First-principles data

Formula	Space group	System	Method	Remark	Result	measured
W₃VSi₅	No. 44	-	SevenNet-0 (machine-learned potential)	-	incompressibility 198 GPa	-
Cd₂AsBr	No. 156	-	MACE-MPA-0+D3(BJ) (machine-learned potential)	without LO-TO splitting	highest Γ-point phonon frequency 213 cm^-1	-
Ti₃Cu	No. 223	at the lattice parameters of Ti₃Au	r2SCAN meta-GGA	-	average nearest-neighbour interatomic distance 2.620 Å; mean distance d_avg of the 12 nearest atoms from the Cu site 2.845 Å	-
InGaScAlO₆	No. 8	(001)-plane biaxial strain: +1.5%	GGA-PBE	-	atomic volume 12 Å³ per atom	-
Ti2NbVSi4	Pmmm	+3% biaxial strain in the (001) plane, other dimensions held	PBE+SOC	-	density of states N(E) averaged over approximately EF ± 0.2 eV 0.632 states/eV per atom	-
Sr3PbF8	Pm-3m	-	GGA-PBE	-	C44 25.85 GPa; VRH Poisson's ratio 0.307; longitudinal wave velocity of the polycrystalline aggregate 4.559 km/s; speed of sound (shear waves, polycrystal) 2.404 km/s; ΘD (elastic) 310.7 K	-
Cu3Au5	I4/mmm	-2.4% uniaxial strain along [110]	GGA-PBEsol	doubtful	lattice parameter a 5.569 Å	-
Hf₃Ti₄N₇	No. 166	4 GPa	AM05	-	density of states N(E) averaged over approximately EF ± 0.4 eV 0.366 states/eV per atom	-
IrMoO₅	No. 38	-	PET-OMat-S (machine-learned potential)	-	minimum optical phonon frequency ω_min at the Γ point (imaginary modes negative) 59.03 cm^-1	-
rhombohedral WS₂	-	-	GFN1-xTB (tight binding)	-	atomic volume 17 Å³ per atom	volume 17.74 Å³/atom (diffraction)
Sr2FeTaO6	P4/mmm	-	r2SCAN meta-GGA	-	density of states N(E) averaged over approximately EF ± 0.2 eV 0.143 states/eV per atom; spin polarisation in the vicinity of the Fermi level -67.46 %; maximum atom-resolved spin moment 4.005 μB	-
Li₂IrOsO₆	No. 148	(0001)-plane biaxial strain: -1%	SevenNet-0 (machine-learned potential)	-	atomic volume 10 Å³ per atom	-